First-principles data

* zinc monoxide, vacancy on the zinc sublattice complexed with an interstitial hydrogen atom, charge 0, spin 1/2, about C1 symmetry, nucleus: Zn with 4 O at 1.94 to 2.00 Å, 2.0 Å from the atom with the most spin, the lower in isotropic coupling's size of 2 such: HSE06 ⁶⁷Zn electric quadrupole coupling e²qQ/h 17.2 MHz, asymmetry parameter η 0.42, spin-up minus spin-down electron count in the atom's Voronoi cell 0.005 electrons, Ns↑ − Ns↓ in the atom's PAW sphere -0.005 electrons, p-orbital spin population in the atom's PAW sphere -0.007 electrons, atomic d spin population ρd (PAW sphere) 0.016 electrons
* reaction B(GeH3)Cl2(g) + e⁻ → B(GeH3)Cl⁺(g) + Cl(g) + 2e⁻: B2GP-PLYP-D3(BJ)//ωB97X-D3(BJ) (remark: not checked against measurements) thermodynamic energy threshold E_thr at 0 K 11.81 eV
* boron nitride (F-43m, no. 216), tantalum dopant on a boron site, charge state +2, free-carrier scattering neglected, defect concentration 1 × 10²⁰ cm⁻³: HSE06 (partly with r²SCAN force constants) + T-matrix and Boltzmann transport (remark: the same calculation in r2SCAN missed its lab check on dopants that give free carriers; the defect's scattering is probably a little low; from a small supercell, whose images affect the defect strongly) average inverse relaxation time for phonon-defect scattering at 3 THz 49 ns⁻¹, average inverse relaxation time for phonon-defect scattering at 4 THz 1400 ns⁻¹, average inverse relaxation time for phonon-defect scattering at 6 THz 64 ns⁻¹, average inverse relaxation time for phonon-defect scattering at 8 THz 64 ns⁻¹, average inverse relaxation time for phonon-defect scattering at 12 THz 120 ns⁻¹, average inverse relaxation time for phonon-defect scattering at 16 THz 140 ns⁻¹
* sinoite (disilicon dinitride oxide), antisite oxygen on the nitrogen sublattice complexed with antisite oxygen on the nitrogen sublattice, q = -2: r2SCAN (remark: such values missed their lab check) N 1s initial-state CLS (binding-energy scale, perfect-crystal reference) of one atom at a distance of 3.4 Å from the defect centre -1.78 eV, O 1s initial-state CLS (binding-energy scale, perfect-crystal reference) of one atom at a distance of 3.8 Å from the defect centre -1.41 eV, O 1s initial-state CLS (binding-energy scale, perfect-crystal reference) of one atom at a distance of 3.9 Å from the defect centre -0.97 eV, N 1s initial-state CLS (binding-energy scale, perfect-crystal reference) of one atom at a distance of 4.0 Å from the defect centre -2.01 eV, N 1s initial-state CLS (binding-energy scale, perfect-crystal reference) of one atom at a distance of 4.1 Å from the defect centre -1.35 eV
* single gas-phase pair of neutral Cs and Pt atoms, for the lowest-energy unrestricted determinant found: scalar-relativistic r²SCAN number of unpaired electrons (nα − nβ) at r = 1.6 Å 1, number of unpaired electrons (nα − nβ) at r = 1.8 Å 1, number of unpaired electrons (nα − nβ) at r = 2 Å 1, number of unpaired electrons (nα − nβ) at r = 2.2 Å 1, number of unpaired electrons (nα − nβ) at r = 2.4 Å 1
* Cu2 cluster adsorbed on monolayer WS2, lowest-energy isomer identified, without surface reaction: r²SCAN+rVV10 (remark: this method missed its lab check) energy released per atom when isolated adatoms aggregate into the cluster (positive if exothermic) 0.45 eV, energy to remove one atom from the cluster as an isolated adatom 0.89 eV, formation energy per atom relative to the bulk metal 2.24 eV, average energy per atom needed to remove all atoms of the cluster from the surface to vacuum as free atoms 1.89 eV
* Al2Y (Fd-3m), 0.2 at.% excess Al: RPBE + dilute-defect thermodynamics (remark: the same calculation in r2SCAN missed its lab check on diffusion in compounds) effective activation energy for Al vacancy-mediated diffusion at 300 °C (formation + migration) 2.85 eV, effective activation energy for Y vacancy-mediated diffusion at 300 °C (formation + migration) 1.10 eV, effective activation energy for diffusion via the Al antisite-vacancy pair at 300 °C (formation + migration) 1.96 eV, effective activation energy for diffusion via the Y antisite-vacancy pair at 300 °C (formation + migration) 6.24 eV, Q_eff for diffusion via divacancies at 300 °C, E_f + Em 3.12 eV, Q_eff (300 °C, Al interstitial, formation + migration) 3.25 eV
* dication [Hf(C2O4)(H2O)6]²⁺ in water, square antiprismatic, singlet, ligand bound by 2 carboxyl O; ligand, in any protonation state: oxalate: B3LYP-D4/C-PCM with no outer waters O–H distance for the bond involving the most positive hydrogen atom 0.972 Å, zero-point energy correction 460.5 kJ mol⁻¹, CN_Hf 8
* α phase of the clean GaAs(001)-c(4×4) surface, reaction Zn(CH3)2(g) → ZnCH3* + CH3* (dissociative adsorption; ZnCH3 goes to the Ga atom and CH3 to the As atom) at the two atoms of one dimer (bare Ga and bare As), central member of a block of dimers, supercell area 1.28 nm²: r²SCAN+rVV10 (remark: not checked against measurements) precursor-state adsorption energy before reaction (negative = bound) -0.47 eV, E(product) − E(separated reactants) -1.10 eV
* the gas-phase dissociative ionization e⁻ + NFCl2 → NFCl + Cl⁺ + 2 e⁻: CCSD(T)//ωB97X-D3(BJ) (remark: not checked against measurements) thermodynamic energy threshold E_thr at 0 K 14.40 eV
* YIr2Si2 (P4/nmm, no. 129): r2SCAN lattice parameter a 4.111 Å, c lattice constant 9.805 Å [experiment: a = 4.072, c = 9.72 Å (293 K, diffraction)]
* gaseous AuBr2⁺, singlet, rearranged, cation of: gold dibromide: ωB97X-D3(BJ) (remark: a ground state's spin is unsure; the ion may have a lower form) Hirshfeld partial charge on gold 0.58 e, minimum Hirshfeld charge on a single Br atom 0.18 e, maximum Hirshfeld partial charge among the Br atoms 0.25 e
* PH2⁻ + I dissociation channel of electron attachment to an isolated PH2I molecule: B2GP-PLYP-D3(BJ)//ωB97X-D3(BJ) (remark: not checked against measurements) thermodynamic energy threshold E_thr at 0 K 0.96 eV
* Pb2ZrTiO6 (R3m), interstitial Na: DD-RSH-CAM d_min(Na–O), q = +1 2.13 Å, d_min(Na–O), q = 0 2.15 Å
* interstitial O in amorphous In-Zn oxide (In:Zn = 1:3), at a site where it rests at charge 0 as a peroxide ion, with O bonded to Zn at 1.98 Å, In at 2.13 Å, and O bonded to Zn at 1.95 Å, Zn at 2.16 Å, Zn at 2.19 Å: r2SCAN (remark: a learned potential made the glass; not checked against measurements, and a related check on crystals missed; the RPA puts such levels lower in energy; one site in one model) (0/-2) CTL below the CBM 0.63 eV
* amorphous Ga2O3, Ga atom (bonded to 5 O; 3.93 Å from the defect) at an O vacancy holding one H (charge -1; as H on metal; the missing O was bonded to 3 Ga; nearest metals Ga at 1.7 Å, Ga at 1.8 Å, Ga at 2.5 Å, Ga at 3.0 Å and Ga at 3.7 Å): HSE06 on r²SCAN geometries (remark: such values missed their lab check; a learned potential made the glass; metals trap two of the electrons, and in HSE06 such forms are almost never as stable as charge +1) nuclear quadrupole coupling constant C_Q of ⁷¹Ga 12.5 MHz